crystal & symmetry & case & experiment & theory & result \\
\hline
hexagonal ZrFe$_{5}$ & P6$_{3}$mc & - & - & r2SCAN meta-GGA & formation energy -0.09 eV per atom \\
CoSn-type RhPb & - & - & - & r2SCAN meta-GGA & net magnetic moment 0.00 μB per atom \\
rhombohedral ZnPdF$_{6}$ & R-3 & - & - & HSE06 hybrid DFT & net magnetic moment 0.00 μB per atom \\
Sr(OH)2·2H2O & Cm & - & - & r2SCAN meta-GGA & density 2.57 g/cm³; energy above competing phases 39 meV/atom; cohesive energy 3.91 eV/atom \\
cubic YZrRh$_{2}$ & Fm-3m & (110) slab & - & r2SCAN meta-GGA & surface energy 1.23 J/m² \\
CsPuO4 & Pmmm & - & - & r2SCAN meta-GGA & volume 19.8 Å³ per atom \\
tetragonal LuYN$_{2}$ & P4/mmm & - & - & r²SCAN+rVV10 & density 8.73 g/cm³; energy above competing phases 18 meV/atom; cohesive energy 6.71 eV/atom \\
Ca2Fe2O5 & Ima2 & - & Ca2Fe2O5 (Pnma): volume 12.46 Å³/atom (diffraction) & r2SCAN meta-GGA & volume 12.3 Å³ per atom \\
hexagonal AuBi$_{2}$I & P6$_{3}$/mmc & - & - & r2SCAN meta-GGA & net magnetic moment 0.00 μB per atom \\
monoclinic Mn$_{2}$MoO$_{4}$ & C2/c & - & - & r²SCAN+U & volume 12.2 Å³ per atom \\
orthorhombic K$_{2}$HfF$_{6}$ & Cccm & - & K2HfF6 (C2/c): density 4.76 g/cm³ & r2SCAN meta-GGA & density 4.49 g/cm³; energy above competing phases 25 meV/atom; cohesive energy 5.17 eV/atom \\
orthorhombic PdI2Br2 & Cmmm, orthorhombic & - & - & rev-vdW-DF2 & formation energy -0.15 eV per atom \\
monoclinic La$_{2}$NiVO$_{6}$ & P2$_{1}$/c & - & - & r2SCAN meta-GGA & calculated band gap 0.49 eV \\
rhombohedral BiNiF$_{6}$ & R-3 & - & - & r²SCAN+U & density 5.53 g/cm³; states at Fermi level 0.179 per eV per atom \\
cubic BaFe$_{3}$Hf$_{4}$O$_{12}$ & Im-3 & - & - & r²SCAN+U & volume 12.3 Å³ per atom \\
hexagonal LiCo$_{6}$Ge$_{4}$P$_{2}$ & P6/mmm & - & - & DFT (PBE) & volume 12.4 Å³ per atom \\
monoclinic FeF$_{2}$ & C2/m & double counting: following, kelvin: 600 & - & PBEsol+DMFT at 600 K & magnetic ions' share of the states at the poorer edge of the gap by DMFT, taken as 0 if there is no gap or a wide band sets it 51 % \\
double perovskite Cs2AgAsCl6 & Fm-3m & - & - & r2SCAN meta-GGA & density 3.86 g/cm³; energy above competing phases 1 meV/atom; cohesive energy 2.92 eV/atom \\
PtGaAl & Cmce & - & - & r2SCAN meta-GGA & density 9.63 g/cm³; energy above competing phases 41 meV/atom; cohesive energy 4.81 eV/atom; states at Fermi level 0.33 per eV per atom \\
HoCu2Si2 & I4/mmm & - & - & r2SCAN meta-GGA & formation energy -0.63 eV per atom \\
orthorhombic Fe$_{2}$MoO$_{4}$ & Imm2 & - & Fe2MoO4 (inverse spinel, Fd-3m): saturation moment per atom 0.0257 μB (0 K) & r2SCAN meta-GGA & net magnetic moment 0.00 μB per atom \\
tetragonal Tl$_{2}$CuNiF$_{6}$ & P4/mbm & - & - & r²SCAN+rVV10 & net magnetic moment 0.00 μB per atom \\
CsPbI3 & Fddd & - & - & HSE06 hybrid DFT & calculated least direct gap 3.68 eV \\
rhombohedral LaHBr & R-3m & - & - & vdW-DF3-opt2 & volume 23.8 Å³ per atom \\